Simulation summary

[LDA] GeBi4Te7 [P-3m1]: average volume per atom = 31.1 Å3/atom
[PBE] MgCdZn3O5 [R3m]: a-axis lattice constant = 3.325 Å, c-axis length = 41.34 Å, theoretical density = 5.197 g/cm^3, average nearest-neighbor distance = 2.010 Å, shortest Cd–X distance (X in the first shell) = 2.179 Å, distance from cadmium to the furthest atom in its first coordination sphere = 2.232 Å
[MACE-MPA-0 (machine-learned potential)] Al2NP [P3m1]: B_0 = 118 GPa
[PBE] Mn2CoAgSb2 [R3m], using the Mn2CoCuSb2 cell parameters: computed band gap = 0.00 eV
[PET-OMat-S+D3(BJ) (machine-learned potential)] Sc6InAlN8 [Pmmm], -0.75% uniaxial strain along [100]: ΔE vs. the undeformed cell = 0.777 meV/atom, σ (uniaxial, tension positive) = -2.959 GPa
[MACE-MPA-0 (machine-learned potential)] TaTiPd2Si4 [Pm], 2.5 GPa: average volume per atom = 14.6 Å3/atom
[r2SCAN] alpha-CuInSe2, 2 GPa (remark: without LO-TO splitting): highest-frequency Γ mode without LO–TO splitting = 222 cm^-1; vs experiment: CuInSe2 (I-42d) at ambient pressure: highest zone-centre phonon = 212 cm⁻¹ (unpolarised far-infrared reflectivity)
[r2SCAN] SrMn2O5 [C2]: net spin moment = 0.77 μB per atom
[PW91] InGaO3 [R3c]: conduction-band effective mass = 0.15 m₀
[PBEsol] β-LiAl, -0.75% (001) biaxial strain: density of states within about 0.2 eV of the Fermi energy = 0.181 states/eV per atom, Fermi velocity averaged over the Fermi surface = 5.416 10⁵ m/s, ΔE vs. the undeformed cell = 0.397 meV/atom, half-trace of the in-plane stress tensor (compression negative) = -0.520 GPa
[PBE] Ba3ZrHf2O9 [P4/mmm], +1% (001) biaxial strain (remark: doubtful): direction-averaged hole mass m_h (harmonic mean) = 1.213 m₀
[PW91] SrPbHf2Se6 [Amm2] (remark: doubtful: it includes the strain energy of another functional's geometry): E_form = -1.22 eV atom⁻¹